First-principles data

At the PBEsol level, Si5C2Ge3 (R3m) (at 2 GPa) shows a calculated band gap E_g of 0.00 eV. At the HSE06 level, monoclinic CuGaSeS (Cc, no. 9) shows a calculated band gap E_g of 1.73 eV. Experimentally, CuGaSeS (I-42d) has a band gap of 2.08 eV (experimental value quoted from Samanta). According to HSE06, Cd3ZnS2Te2 (P3m1) has a calculated band gap E_g of 0.96 eV. At the PBEsol level, tetragonal CuPd5As (P4/mmm, no. 123) shows a calculated band gap E_g of 0.00 eV. According to HSE06, trigonal Ti2TaNb3 (P3m1, no. 156) (same cell size and shape as Ti2TaW3) has a calculated band gap E_g of 0.00 eV. According to r2SCAN, Hf2C (P-3m1) has a calculated band gap E_g of 0.00 eV. At the optB88-vdW level, ScTaP2 (R-3m) shows a calculated band gap E_g of 0.00 eV. At the HSE06+D3(BJ) level, Pt3TeSe5 (P3m1) shows a calculated band gap E_g of 0.00 eV. At the WC level, orthorhombic La3YSb4 (Cmmm, no. 65) shows a calculated band gap E_g of 0.00 eV. At the r2SCAN+D3(BJ) level, orthorhombic NaLiCa2AsP (Pmm2, no. 25) (superlattice with 1/1 periodicity) shows a calculated band gap E_g of 2.03 eV. According to HSE06, orthorhombic LiFeF4 (Cmmm, no. 65) (+0.8% axial strain in the [100] direction) has a calculated band gap E_g of 4.59 eV. According to HSEsol, tetragonal VCuAs (P4/nmm, no. 129) has a calculated band gap E_g of 0.00 eV. According to HSE06, trigonal NaInTiF6 (P312, no. 149) has a calculated band gap E_g of 4.14 eV. At the mTASK level, ZnS (P6222) shows a calculated band gap E_g of 3.20 eV. Measurements on ZnS (zincblende, F-43m) find a band gap of 3.66 eV (300 K, direct). At the r2SCAN level, trigonal Li3LaBi2 (P-3m1, no. 164) shows a calculated band gap E_g of 0.42 eV. According to HSE06, MgTe (F-43m) has a calculated band gap E_g of 3.26 eV. Experiment gives it a band gap of 3.4 eV (zincblende, direct, low temperature). According to r2SCAN, rhombohedral Zn2STe (R3m, no. 160) (ε_biax = +3% in the (10-10) plane, all other strains zero) has a calculated band gap E_g of 0.55 eV. When unstrained ZnS0.5Te0.5 (alloy) is measured, the band gap is 2.36 eV. According to PBEsol, tetragonal K2Ca2BiAs (P4mm, no. 99) has a calculated band gap E_g of 1.03 eV. At the LAK level, tetragonal Li2BaSbP (I4mm, no. 107) (same cell size and shape as Li2BaAsP) shows a calculated band gap E_g of 0.39 eV. According to rVV10, monoclinic HfNbSe4 (P2/m, no. 10) has a calculated band gap E_g of 0.00 eV. At the PBEsol level, cubic CaLaAg2 (Fm-3m, no. 225) shows a calculated band gap E_g of 0.00 eV. According to PBEsol, rhombohedral SrSiO3 (R-3, no. 148) has a calculated band gap E_g of 5.07 eV. According to LDA, tetragonal Ni2B (I4/mcm, no. 140) (under an applied pressure of 4.5 GPa) has a calculated band gap E_g of 0.00 eV. Experimentally, Ni2B (I4/mcm) at ambient pressure has a band gap of 0 eV (metallic, no gap). At the DD-RSH-CAM level, Li2O (Fm-3m) (+1% uniaxial strain along [001], other dimensions held) shows a calculated band gap E_g of 8.82 eV. Experimentally, unstrained Li2O (Fm-3m) has a band gap of 8.0 eV. According to HSE06, Mg2LiTlSe4 (Cm) has a calculated band gap E_g of 1.37 eV. According to PBEsol, tetragonal NaSbW2O8 (I-4, no. 82) has a calculated band gap E_g of 2.17 eV. At the HSE06+D3(BJ) level, monoclinic In3GaTe2S2 (Cm, no. 8) shows a calculated band gap E_g of 1.26 eV. According to HSE06, Sc2TiTe4 (Cmmm) has a calculated band gap E_g of 0.00 eV. According to PBEsol+DMFT, ilmenite-type NaMnCl3 (ε_biax = +3% in the (11-20) plane, all other strains zero) has a calculated band gap E_g of 5.20 eV. At the rev-vdW-DF2 level, orthorhombic HfPt5 (Cmmm, no. 65) shows a calculated band gap E_g of 0.00 eV. According to B1WC, tetragonal AlBN2 (P-4m2, no. 115) has a calculated band gap E_g of 4.29 eV. According to vdW-DF3-opt2, rhombohedral GaAl6P7 (R3m, no. 160) (same cell size and shape as GaAl6As7) has a calculated band gap E_g of 1.51 eV.